How well do first-principles methods describe Na2Ba (P63/mmc)?

Lattice constant c: calculated: PBEsol 11.72 Å | measured: 11.999 Å (diffraction)
Lattice constant a: calculated: PBEsol 7.18 Å | measured: 7.393 Å (diffraction)
Volume: calculated: LDA 40.15 Å³/atom; PET-OMAD-S (machine-learned potential) 43.67 Å³/atom; PBEsol 43.6 Å³/atom | measured: 47.33 Å³/atom (diffraction)